Formula & Space group & Case & observed & Theory & Remark & Result \\
\hline
ceria (CeO2) & Fm-3m & +2% biaxial strain in the (001) plane, other dimensions held & - & SevenNet-0 (machine-learned potential) & - & lowest q = 0 optical phonon frequency ν_opt (minus sign if imaginary) 190.5 cm⁻¹ \\
alpha-MoB2 & - & on the lattice of NbB2 & unstrained MoB2 (phase not stated): Debye temperature = 534 K (calorimetric, low-temperature heat capacity) & r²SCAN & - & elastic-constant Debye temperature TD 685.0 K \\
Ga2AlP2N & I-4m2 & - & - & PET-OMat-S (machine-learned potential) & - & ΔEf -0.34 eV/atom \\
cubic antiperovskite Ca3NSb & - & - & - & LAK & - & ΔEf -1.15 eV/atom \\
Zr2Ni & I4/mcm & +2.4% uniaxial strain along [100] & - & WC & - & electronic density of states near the Fermi level (within about 0.2 eV) 1.034 states/eV per atom \\
Hf2RuC & P63/mmc & - & - & GGA-PBE & - & computed bandgap energy 0.00 eV \\
tetragonal LaC2 & - & +2% biaxial strain in the (001) plane & - & SevenNet-0 (machine-learned potential) & - & E_strain 8.091 meV/atom; direction-averaged in-plane stress σip (positive for tension) 3.611 GPa \\
Al4P3Sb & R3m & - & - & r²SCAN & - & crystal density 2.973 g/cm3; mean NN distance 2.400 Å; lattice parameter a 3.987 Å; unit-cell edge length c 39.27 Å; average nearest-neighbor distance at the 4-coordinate Sb site 2.581 Å \\
SrHgO2 & R-3m & -0.75% biaxial strain in the (0001) plane & - & LDA & - & E_strain 0.723 meV/atom; direction-averaged in-plane stress σip (positive for tension) -0.838 GPa \\
CuScO2 & R-3m & on the lattice of CuGaO2 & unstrained CuScO2 (3-layer polytype, R-3m): optical gap = 3.88 eV (powder, UV-vis absorption spectra) & HSE03 & - & computed bandgap energy 3.00 eV \\
B2AlAs3 & I-4m2 & - & - & PET-OMAD-S (machine-learned potential) & - & mean atomic volume 16.4 Å3/atom \\
MgAu2 & Fd-3m & - & - & PW91 & - & electronic density of states near the Fermi level (within about 0.2 eV) 0.420 states/eV per atom \\
B1 HfN & - & - & shear modulus = 141 GPa (isotropic average), Young's modulus = 411 GPa (rock salt), C11 = 679 GPa (rock salt), C12 = 119 GPa (rock salt), C44 = 150 GPa (rock salt) & GGA-PBEsol & - & electronic density of states near the Fermi level (within about 0.4 eV) 0.295 states/eV per atom; G_VRH 172.1 GPa; VRH-averaged elastic modulus E 431.4 GPa; C11 660.8 GPa; C12 107.5 GPa; C44 124.0 GPa \\
CaAlSiH & P3m1 & - & - & GLLB-SC & - & average electron effective mass 0.29 m_0 \\
hcp Y & P63/mmc & - & - & r²SCAN & - & electronic density of states near the Fermi level (within about 0.2 eV) 1.845 states/eV per atom; mean Fermi velocity ⟨vF⟩ 2.927 10⁵ m/s; direction-averaged ωp 3.916 eV; basal-plane Drude plasma energy ħω_p 3.213 eV; Drude plasma frequency for light polarized along c 5.036 eV; direction-averaged ρλ 10.76 10⁻¹⁶ Ω m² \\
PtAs2 & Pa-3 & - & density = 10.602 g/cm³, a = 5.967 Å (pyrite type, X-ray diffraction) & GGA-PBEsol & - & crystal density 10.70 g/cm3; mean NN distance 2.451 Å; lattice parameter a 5.983 Å; average nearest-neighbor distance at the 4-coordinate As site 2.479 Å \\
MoAlN2 & P3m1 & - & - & PET-OMat-S (machine-learned potential) & - & lowest q = 0 optical phonon frequency ν_opt (minus sign if imaginary) 201.9 cm⁻¹ \\
MgZn2S3 & I-4m2 & on the lattice of CdZn2S3 & - & GGA-PBEsol & - & average electron effective mass 0.19 m_0 \\
zinc-blende AlAs & F-43m & at 1.5 GPa & AlAs (zincblende, F-43m) at ambient pressure: smallest direct gap = 3.14 eV (300 K, transmission) & HSE & - & computed smallest valence-to-conduction band gap at the same k-point 3.039 eV \\
α-Ta2C & P-3m1 & - & - & GGA-PBEsol & - & electronic density of states near the Fermi level (within about 0.4 eV) 0.290 states/eV per atom; direction-averaged ωp 3.588 eV; basal-plane Drude plasma energy ħω_p 3.457 eV; Drude plasma frequency for light polarized along c 3.838 eV; direction-averaged ρλ 22.69 10⁻¹⁶ Ω m²; in-plane ρ0 × λ (⊥ c) 24.40 10⁻¹⁶ Ω m² \\
hcp Re & P63/mmc & +2.4% biaxial strain in the (0001) plane & - & GGA-PBEsol & - & electronic density of states near the Fermi level (within about 0.2 eV) 0.921 states/eV per atom; mean Fermi velocity ⟨vF⟩ 4.488 10⁵ m/s; direction-averaged ωp 7.210 eV; basal-plane Drude plasma energy ħω_p 6.645 eV; Drude plasma frequency for light polarized along c 8.223 eV; direction-averaged ρλ 5.935 10⁻¹⁶ Ω m² \\
InGaN2 & P-4m2 & -2% biaxial strain in the (110) plane & - & GGA-PBE & - & E_strain 6.793 meV/atom; direction-averaged in-plane stress σip (positive for tension) -3.912 GPa \\
SrAs2O6 & P-31m & - & - & GGA-PBEsol & without LO-TO splitting & maximum zone-center phonon frequency (no LO-TO splitting) 727 cm⁻¹ \\
β-CoAl & - & at 15 GPa & - & GGA-PBEsol & - & electron-phonon coupling constant λ 0.057; electron mean free path λ (300 K) 76.08 nm \\